{"formula": "AcNa2S4Y", "sg": "P2/m", "xc": "PET-OMat-S (machine-learned potential)", "mean atomic volume [Å³/atom]": 25}
{"formula": "calcium peroxide (CaO2)", "sg": "C2/c", "case": "biaxially strained by -3% in the (001) plane", "xc": "HSE06", "calculated minimum vertical band gap [eV]": 5.210}
{"formula": "Cu2NiW", "sg": "Pmmm", "xc": "PBEsol", "remark": "without LO-TO splitting", "highest-frequency Γ mode without LO–TO splitting [cm⁻¹]": 257}
{"formula": "Ga3In2P3Se2Te", "sg": "Pmm2", "xc": "SCAN", "remark": "doubtful: it includes the strain energy of another functional's geometry", "energy of mixing ΔE_mix (reference states: In2Ga3P3Se3 and In2Ga3P3Te3, both in space group Pmm2) [meV/atom]": -7.588}
{"formula": "In3GaAlSb5", "sg": "Cm", "xc": "r2SCAN", "remark": "doubtful", "lowest q = 0 optical phonon frequency ν_opt (minus sign if imaginary) [cm⁻¹]": 39.73}
{"formula": "AuNi2", "sg": "I4/mmm", "xc": "r2SCAN+SOC", "net magnetic moment μ [μ_B/atom]": 0.4}
{"formula": "Ni2Si2Zr", "sg": "I4/mmm", "case": "under 10 GPa", "xc": "r2SCAN-L", "mean atomic volume [Å³/atom]": 13, "expt.": "Ni2Si2Zr (I4/mmm) at ambient pressure: volume = 13.61 Å³/atom (diffraction)"}
{"formula": "HgS5SeZn5", "sg": "P3m1", "xc": "PET-MAD-S 1.6 (machine-learned potential)", "bulk modulus K [GPa]": 68}
{"formula": "CdMgSe4Zn2", "sg": "R3m", "xc": "PBEsol", "formation energy [eV per atom]": -0.8}
{"formula": "Mg2CdZnSe4", "sg": "Cm", "case": "+1.6% biaxial strain in the (001) plane", "xc": "r2SCAN", "calculated minimum vertical band gap [eV]": 2.100}
{"formula": "Ti5Cu", "sg": "Cmmm", "xc": "PBEsol", "near-Fermi-level density of states (DOS, window half-width ≈ 0.2 eV) [states/eV per atom]": 1.581, "Voigt–Reuss–Hill shear modulus [GPa]": 35.59, "VRH Young's modulus [GPa]": 96.89, "ν (Hill average)": 0.361, "speed of sound (longitudinal, polycrystalline) [km/s]": 5.554, "S-wave velocity of the polycrystalline material [km/s]": 2.588}
{"formula": "HfO3Sn", "sg": "R3m", "xc": "SevenNet-0 (machine-learned potential)", "bulk modulus K [GPa]": 104}
{"formula": "monoclinic zirconium molybdate", "sg": "C2/c", "xc": "PBEsol", "calculated energy band gap [eV]": 2.9}
{"formula": "ordered PbSe0.5Te0.5", "sg": "R-3m", "xc": "PET-OMAD-S (machine-learned potential)", "bulk modulus K [GPa]": 42}
{"formula": "CdSiPBi", "sg": "I212121", "xc": "LDA", "mean atomic volume [Å³/atom]": 26}
{"formula": "B6Ni5Pt", "sg": "Cm", "xc": "PBEsol", "mean atomic volume [Å³/atom]": 9}
{"formula": "FeIn3", "sg": "P42/mnm", "case": "using the RuIn3 cell parameters", "xc": "PBEsol", "near-Fermi-level density of states (DOS, window half-width ≈ 0.4 eV) [states/eV per atom]": 0.640, "spin polarization near the Fermi level [%]": -25.44, "maximum atom-resolved spin moment [μB]": 1.273}
{"formula": "FeMg3Mn2Pt6", "sg": "Cmmm", "xc": "MACE-MPA-0 (machine-learned potential)", "remark": "not the ground state", "Voigt–Reuss–Hill shear modulus [GPa]": 56.89, "VRH Young's modulus [GPa]": 150.8, "ω_max(Γ) of the simulation cell [cm⁻¹]": 307.1, "energy of mixing ΔE_mix (reference states: MgFePt2 and MgMnPt2, both in space group P4/mmm) [meV/atom]": 7.545, "ν (Hill average)": 0.325, "speed of sound (longitudinal, polycrystalline) [km/s]": 4.144}
{"formula": "Ag4S5Se3Si2Zn2", "sg": "P1", "xc": "r2SCAN", "conduction-band effective mass [m_0]": 0.19}
{"formula": "BaCaMoO6Sr", "sg": "F-43m", "xc": "PBEsol", "lowest q = 0 optical phonon frequency ν_opt (minus sign if imaginary) [cm⁻¹]": -161.6, "direction-averaged optical dielectric constant": 4.838, "directionally averaged long-wavelength refractive index": 2.199, "birefringence (ne − no)": 0.000}
{"formula": "Ba2ZrMnO6", "sg": "Fm-3m", "xc": "PET-OMat-S (machine-learned potential)", "remark": "not the ground state", "Voigt–Reuss–Hill shear modulus [GPa]": 97.30, "VRH Young's modulus [GPa]": 238.9, "elastic stiffness c11 [GPa]": 271.5, "elastic stiffness c12 [GPa]": 83.55, "elastic stiffness c44 [GPa]": 99.59, "ν (Hill average)": 0.228}
{"formula": "Al5As3Ga2P4", "sg": "R3m", "xc": "HISS", "calculated minimum vertical band gap [eV]": 2.606}
{"formula": "ordered Mo0.5W0.5V4", "sg": "P-1", "xc": "PET-OMat-S (machine-learned potential)", "S-wave velocity of the polycrystalline material [km/s]": 1.830, "Debye temperature (elastic) [K]": 257.4}
{"formula": "BaGePd2", "sg": "R-3m", "xc": "WC", "remark": "doubtful", "average Fermi velocity [10⁵ m/s]": 5.521}